DFT results

Q: What does PBEsol give for Ca₂AlBiO₆ in Fm3̄m?
A: The calculated smallest direct gap is 0.648 eV.

Experiment gives unstrained Sr2Ta2O7 (Cmcm) a band gap of 4.6 eV.
Task: estimate the r2SCAN result for Sr2Ta2O7 in Cmc21 (-0.75% uniaxial strain along [010]).
Answer: calculated smallest direct gap 3.460 eV

Task: estimate the HSE06 result for Al5PAs2Sb2 in I-4m2 (on the lattice of Ga5PAs2Sb2).
Answer: calculated smallest direct gap 1.522 eV and hole mass (harmonic mean over directions) 0.248 m_e

Q: What does HSE06 give for ordered Mg₀.₂₅Cd₀.₇₅Se in C2/m (+3% uniaxial strain along [100])?
A: The calculated smallest direct gap is 0.840 eV, the energy relative to the unstrained cell is 5.126 meV/atom and the uniaxial stress, positive in tension is 2.581 GPa.